Formula; Space group; System; Functional; Result; experiment
pyrochlore Y2Mn2O7; -; -2.25% axial strain in the [001] direction; PBE+U; magnetization M 0.55 μB per atom; unstrained Y2Mn2O7 (Fd-3m): saturation moment per atom 0.4818 μB (powder, 5 K, magnetization versus field)
Rb2CrGe3O9; R3, No. 146; -; PBE+U; E_f -2.12 eV atom⁻¹; -
Heusler Ni2MnGe; Fm-3m; -; GGA-PBE; "theoretical density 8.312 g/cm^3; mean nearest-neighbour (NN) spacing 2.514 angstrom; cell parameter a 5.806 angstrom; average Ge-site bond length (8 nearest neighbors) 2.514 angstrom"; a = 5.822 Å (L2_1 Heusler, cubic, 300 K, x-ray diffraction)
TlGaBi2; P4/mmm; +0.8% uniaxial strain along [100]; GGA-PBEsol; V/N 27.7 Å3/atom; -